DFT results

cadmium metatantalate [C2/m]
functional: r2SCAN
V/N: 13 A^3/atom

Cu2 Mg1 S4 Si1 [Pc]
functional: r2SCAN
V/N: 19 A^3/atom
lab value: Cu2 Mg1 S4 Si1 (Pmn21): volume 18.83 Å³/atom (293 K, diffraction)

Ga1 La1 Y2 [Pmm2]
functional: PBEsol
V/N: 27 A^3/atom

Cu4 Ge1 Mg2 Zr1 [P4/mmm]
functional: r2SCAN+SOC
V/N: 15 A^3/atom

Cu1 Ge1 Ti1 Zn1 [Pmmm]
functional: PET-OMAD-S (machine-learned potential)
V/N: 14 A^3/atom

C2 K1 Pt1 Rb1 [P3m1]
functional: PET-OMAD-S (machine-learned potential)
V/N: 25 A^3/atom

SiH3Br [Cmc21], at 4 GPa
functional: MACE-MPA-0+D3(BJ) (machine-learned potential)
V/N: 14 A^3/atom

ordered Cd0.5Hg0.5Te [Pmn2_1]
functional: r2SCAN
V/N: 37 A^3/atom

Br8 Ca1 Ra2 Sr1 [C2/m]
functional: optB86b-vdW
V/N: 36 A^3/atom

In3 Li1 Mn4 Sn4 [I4mm]
functional: MACE-MPA-0 (machine-learned potential)
V/N: 21 A^3/atom

Be1 Li1 O4 V1 [I-4], under biaxial strain of +0.75% in the (100) plane
functional: optB88-vdW
V/N: 11 A^3/atom

Ta3N2S [P63/mmc]
functional: MS1
V/N: 12 A^3/atom

Mg1 Nb2 O5 [Cmcm]
functional: N12
V/N: 12 A^3/atom

AlB2-type VB2 [P6/mmm]
functional: SCAN
V/N: 8 A^3/atom
lab value: volume 7.82 Å³/atom (diffraction)

Al1 As2 Ga2 Sb1 [Cm]
functional: LDA
V/N: 24 A^3/atom

Al4 Cu1 Rh3 [Pmmm]
functional: optB88-vdW
V/N: 14 A^3/atom

InAlN2 [P3m1]
functional: PBEsol
V/N: 13 A^3/atom

InSn [P4/mmm], +2% uniaxial strain along [100]
functional: optB88-vdW
remark: doubtful: the k-mesh, or the interpolation on it, may be too coarse
V/N: 28 A^3/atom

Cs1 I6 In1 Sr1 [P312]
functional: PBEsol
V/N: 51 A^3/atom

ordered Sr0.5Ca0.5O2 [C2], under biaxial strain of +1.5% in the (001) plane
functional: LDA
V/N: 13 A^3/atom

Al3 Cu2 Pd1 Sc1 Zr2 [Amm2]
functional: HSEsol
V/N: 17 A^3/atom

ordered In0.5Ga0.5As [Cm]
functional: r2SCAN
V/N: 26 A^3/atom

Al1 Ga1 N1 P1 [P3m1]
functional: MS-B86bl
V/N: 16 A^3/atom

K3TeF [Pm-3m]
functional: PET-MAD-S 1.6 (machine-learned potential)
V/N: 29 A^3/atom